Calculated properties

Task: estimate the PBEsol+DMFT result for a Co-on-Ni substitution (Co(Ni)) (next to 3 Ge) in La2Ni2GeSi (P-6m2, no. 187) (substitution level 1/8).
Answer: largest lasting moment of a d shell in the paramagnet 0.504 μB and largest instantaneous moment of a d shell 1.520 μB

Task: estimate the optB86b-vdW result for a Cu-on-Ni substitution (Cu(Ni)) (next to 1 Ge, 3 Ni, 6 Ru and 4 Si) in Ru2Ni5Ge2Si2 (P3m1, no. 156) (substitution level 1/15) (remark: doubtful: it includes the strain energy of another functional's geometry).
Answer: substitution energy 0.69 eV

Task: estimate the PBEsol result for a P-on-O substitution (P(O)) (1-fold site) in RbInW2O8 (P-3m1, no. 164) (P doping level: 12.5%).
Answer: net spin moment of the cell 1 μB and largest spin moment on one atom 0.406 μB

Q: What does PBEsol+SOC give for a Be-on-Al substitution (Be(Al)) (site 2 of 2) in CaAl2O4 (P21/m, no. 11) (substitution level 1/8) (remark: doubtful)?
A: The net spin moment of the cell is 0.371 μB, the largest spin moment on one atom is 0.117 μB and the largest orbital moment on one atom, in size is 0.002 μB.

Q: What does HSE06 give for spinel Sc2MnS4 (remark: not the ground state)?
A: The theoretical widest gap near the Fermi level is 1.879 eV, the theoretical gap between filled and empty levels is 1.879 eV and the largest spin moment on one atom is 4.460 μB.
Experiment gives it an ordered moment of 5.27 μB (cubic spinel, single crystal, for Mn, 1.38 K, single-crystal neutron diffraction refinement).

Q: What does r2SCAN give for a Ge-on-Ga substitution (Ge(Ga)) in ScZn2Ga (P4/mmm, no. 123) (Ge doping level: 12.5%)?
A: The density of states within about 0.4 eV of the Fermi level is 0.470 states/eV per atom.

Q: What does HSE06 give for a thin film exposing the (010) face of SrTa2O6 (ca. 8 Å thick, in the ordered crystal's own setting, outermost Ta sites occupied by Sb)?
A: The theoretical band gap is 4.19 eV.

Q: What does PBEsol give for the (11-20) surface of CsScS2 (R3m) (5.7 Å film)?
A: The surface energy is 0.53 J/m².